| Compound | Space group | Case | Method | Remark | Result | measured |
|---|---|---|---|---|---|---|
| Ga₂CO | P3m1 | at a pressure of 5 GPa | DFT-PBEsol | - | calculated band-gap energy 0.0 eV | - |
| In₅GaAl₂N₈ | Cm | ε_biax = -1.2% in the (001) plane | CHGNet 0.3.0 (machine-learned potential) | - | average volume per atom 14 Å^3/atom | - |
| NbWSe₅ | Pmn2₁ | at a pressure of 2.5 GPa | DFT-PBE | - | a-axis lattice constant 4.690 Å; cell length b 5.825 Å; unit cell dimension c 15.11 Å; mass density 5.403 g/cm^3; avg. NN distance r_NN 2.358 Å; average Nb-site bond length (5 nearest neighbors) 2.508 Å | - |
| W₃MoO₁₂ | P4 | ε_biax = +1.5% in the (001) plane | HSE06@PBE | - | calculated direct gap E_g,dir 1.772 eV | - |
| ScInN2 | P4/mmm | +3.6% uniaxial strain along [110], other dimensions held | DFT-r2SCAN | - | total energy per atom referenced to zero strain 14.42 meV atom⁻¹; axial stress under uniaxial loading (tensile positive) 9.898 GPa | - |
| In2GaPSb2 | I-4m2 | +1% uniaxial strain along [001] | DFT-r2SCAN | - | calculated band-gap energy 0.0 eV | - |
| magnesium tin nitride | P3m1 | - | WC | - | lowest q = 0 optical phonon frequency ν_opt (minus sign if imaginary) 126.2 cm^-1 | - |
| PtNiTe2 | R3m | -0.8% biaxial strain in the (0001) plane | DFT-PBEsol | - | out-of-plane strain normal to (0001) 1.028 % | - |
| Na3Y3Se5S | Cm | at 4 GPa | DFT-PBEsol | - | average volume per atom 23 Å^3/atom | - |
| HfNb₃S₈ | I4̄2m | in the unit cell of HfZr₃S₈ | AM05 | doubtful | DOS near E_F (about ±0.4 eV) 0.792 states/eV per atom | - |
| Ba₂ZrTiO₆ | P4/mmm | ε_biax = -2.4% in the (110) plane | DFT-PBE | - | mean in-plane stress σ_∥ (positive = tensile) -8.629 GPa | - |
| Ge2Ga2Te5 | P-3m1 | +1.2% biaxial strain in the (0001) plane | DFT (LDA) | doubtful: the k-mesh, or the interpolation on it, may be too coarse | DOS near E_F (about ±0.2 eV) 0.340 states/eV per atom | - |
| AuSbS₂ | C2/m | at a pressure of 2 GPa | SCAN | - | D(E_F) 0.214 states/eV per atom | - |
| PbSnBr₂I₂ | Pm | ε_biax = +0.8% in the (001) plane | rev-vdW-DF2 | - | longest Sn–X distance (X = first-shell neighbor) 3.236 Å; out-of-plane strain normal to (001) -0.825 % | - |
| Gd₂Ni₇P₄ | Pmn2₁ | - | PBE+U | - | formation energy from the elements -0.9 eV per atom | - |
| InSbSe₂Te | R3m | - | DFT (LDA) | - | average volume per atom 27 Å^3/atom | - |
| RhCu₃ | Cmmm | ε_biax = +0.75% in the (001) plane | DFT-PBEsol | - | average volume per atom 12 Å^3/atom | - |
| open-framework elemental silicon (Si24) | Cmcm | - | GFN1-xTB (tight binding) | - | hole effective mass m_h* harmonically averaged over directions 0.452 m0 | Si (Fd-3m): hole mass 0.56 m_e (averaged mass) |
| Cu₅NiO₈ | R3̄m | - | MACE-MPA-0 (machine-learned potential) | - | B_0 156 GPa | - |
| magnesium monoxide | Fm3̄m | ε_biax = -1.2% in the (001) plane | SCAN | - | calculated direct gap E_g,dir 5.837 eV | unstrained MgO (magnesia, Fm-3m): band gap 7.8 eV |
| CoNiSi2 | Pmm2 | -1.5% uniaxial strain along [001] | TPSS | - | average volume per atom 11 Å^3/atom | - |
| Pb₂HfRuO₆ | C2/m | - | vdW-DF2 | - | formation energy from the elements -2.1 eV per atom | - |
| barium monoselenide | P6₃/mmc | 0.5 GPa, wurtzite starting geometry | DFT-r2SCAN | - | average volume per atom 44 Å^3/atom | BaSe (Fm-3m) at ambient pressure: volume 35.94 Å³/atom (diffraction) |
| Mn₅CoPd₁₀Sn₄ | R3̄m | - | DFT-PBE | - | magnetic moment 1.2 μ_B/atom | - |